Q: What does WC give for iridium (Ir) (ε_biax = +3% in the (001) plane, all other strains zero)?
A: The near-Fermi-level density of states (DOS, window half-width ≈ 0.2 eV) is 1.000 states/eV per atom, the mean magnitude of the group velocity on the Fermi surface is 7.322 10⁵ m/s, the isotropically averaged Drude plasma energy is 10.15 eV, the free-carrier plasma energy in the ab plane is 10.22 eV, the free-carrier plasma energy in the c direction is 10.03 eV and the direction-averaged resistivity scaling figure of merit (ρ0λ) is 3.801 10⁻¹⁶ Ω m².
As measured, Ir (Fm-3m) has a product of resistivity and mean free path of 3.8 10⁻¹⁶ Ω m² (film, 295 K, by Fuchs' model, Fuchs-Sondheimer fit of resistivity against thickness).

Q: What does DFT (r2SCAN) give for beta-hafnium metal?
A: The near-Fermi-level density of states (DOS, window half-width ≈ 0.2 eV) is 1.856 states/eV per atom, the mean magnitude of the group velocity on the Fermi surface is 3.942 10⁵ m/s, the isotropically averaged Drude plasma energy is 6.413 eV, the direction-averaged resistivity scaling figure of merit (ρ0λ) is 5.533 10⁻¹⁶ Ω m² and the E − E_hcp is 206.9 meV per atom.

Task: estimate the DFT (PBEsol) result for ZrTaGe₂ (space group No. 166).
Answer: volume per atom 19 Å³ per atom

Task: estimate the DFT (PBEsol) result for AlBP₂ (space group No. 160) (+1.6% [0001] uniaxial strain, lateral dimensions fixed) (remark: without LO-TO splitting).
Answer: highest optical phonon frequency at Γ 687 cm⁻¹

Task: estimate the GW (G₀W₀@PBE) result for CaAlSiH (space group P3m1) (-2% biaxial strain in the (0001) plane).
Answer: computed band gap 0.9 eV

Q: What does DFT (LDA) give for Ca₂ZnN₂ (space group No. 139)?
A: The hole effective mass mh* harmonically averaged over directions is 0.766 m₀.

Task: estimate the DFT (r2SCAN) result for NaAs₃ (space group No. 166).
Answer: average electron effective mass 0.45 m₀

Task: estimate the PBEsol+D3 result for GaAlN2 (space group P4/mmm) (-2.4% biaxial strain in the (001) plane).
Answer: strain energy 16.13 meV per atom and average of the two in-plane principal stresses (tension taken as positive) -12.83 GPa

Task: estimate the PET-OMAD-S (machine-learned potential) result for NbSiC₂ (space group No. 115).
Answer: elastic stiffness constant C44 42.78 GPa, VRH Poisson's ratio 0.365, longitudinal sound speed in the polycrystalline material 7.513 km/s, S-wave velocity of the polycrystalline material 3.468 km/s and Debye temperature ΘD from the average sound velocity 505.6 K

Q: What does DFT (PBEsol) give for PbCl2 (space group Fm-3m) (remark: doubtful)?
A: The thermodynamic Grüneisen parameter γth at room temperature is 2.784.

Task: estimate the DFT (PBEsol) result for AlB2-type TiB2 (space group P6/mmm) (+1.2% uniaxial strain along [1-100]).
Answer: mean lateral strain ε_lat -0.163 %

Task: estimate the DFT (PBEsol) result for MoCoAgCu (space group No. 216).
Answer: near-Fermi-level density of states (DOS, window half-width ≈ 0.2 eV) 1.060 states/eV per atom, mean magnitude of the group velocity on the Fermi surface 1.908 10⁵ m/s, spin polarisation of the electronic states near the Fermi level -57.23 %, VRH shear modulus G 36.54 GPa, isotropic Young's modulus in the Voigt–Reuss–Hill (VRH) scheme 103.5 GPa and max. atomic spin moment ms 0.777 Bohr magnetons

Q: What does GW (G₀W₀@PBE) give for magnesia (MgO) (strained +4.5% in shear between [110] and [001])?
A: The computed direct band gap is 6.961 eV.
When unstrained MgO (Fm-3m) is measured, the band gap is 7.8 eV.

Task: estimate the DFT (PBEsol) result for AuCu3-type YIn3 (space group Pm-3m) (at 8 GPa) (remark: doubtful).
Answer: λep 0.378

Q: What does DFT (PBEsol) give for L12 Pt₃Sn?
A: The formation energy per atom is -0.4 eV atom⁻¹.
Measurements on Pt3Sn (Pm-3m) find a formation enthalpy of -200 kJ/mol (give or take 0.022, at 298 K, by direct calorimetry).

Q: What does PBEsol+D3 give for antifluorite dilithium telluride?
A: The volume per atom is 22 Å³ per atom.
Experiment gives it a volume of 22.93 Å³/atom (diffraction).

Q: What does DFT (PBEsol) give for B2 LuMg?
A: The near-Fermi-level density of states (DOS, window half-width ≈ 0.2 eV) is 1.134 states/eV per atom, the mean magnitude of the group velocity on the Fermi surface is 3.723 10⁵ m/s, the VRH shear modulus G is 26.66 GPa, the isotropic Young's modulus in the Voigt–Reuss–Hill (VRH) scheme is 67.32 GPa, the elastic stiffness constant C11 is 60.50 GPa and the elastic stiffness constant C12 is 40.64 GPa.

Task: estimate the hybrid DFT (HSE06) result for cubic boron nitride (at 4 GPa).
Answer: computed band gap 6.0 eV
In the lab, BN (cubic (zincblende), F-43m) at ambient pressure shows a band gap of 6.0 eV (indirect).

Task: estimate the PBEsol on HSE06 bands+SOC result for zinc(II) oxide (ZnO) (space group No. 216) (under biaxial strain of +2% in the (001) plane).
Answer: one-third of the trace of the electron mobility tensor at room temperature 315.8 cm²/Vs, mean electron mobility in the plane of strain at room temperature 314.5 cm²/Vs and electron mobility perpendicular to the strained plane at room temperature 318.4 cm²/Vs
Experimentally, unstrained ZnO (adamantine, P63mc) has an electron mobility of 200 cm²/(V s) (300 K, Hall mobility).

Q: What does DFT (r2SCAN) give for rocksalt lithium iodide (remark: doubtful: the result may have an error that comes from the set-up or the analysis)?
A: The average electron effective mass is 0.45 m₀.

Task: estimate the DFT (PBEsol) result for Ba2NCl (space group R-3m).
Answer: volume per atom 27 Å³ per atom

Task: estimate the HSE06@PBE result for cubic strontium difluoride (space group No. 225).
Answer: computed band gap 9.1 eV

Q: What does PET-OMAD-S (machine-learned potential) give for CdSnS₂ (space group No. 115)?
A: The volume per atom is 29 Å³ per atom.

Q: What does HSE06@PBE give for ZrSiC₂ (space group No. 160)?
A: The computed direct band gap is 1.813 eV.